HSE06@PBE predicts that tetragonal Al2HfO6Sn (P4/mmm) (pressure: 2 GPa) has a calculated band gap E_g of 2.78 eV. HSE03 predicts that orthorhombic lanthanum lutetium oxide has a calculated band gap E_g of 6.11 eV. Measurements on it find an optical gap of 5.6 eV (at an unstated temperature, on a single crystal).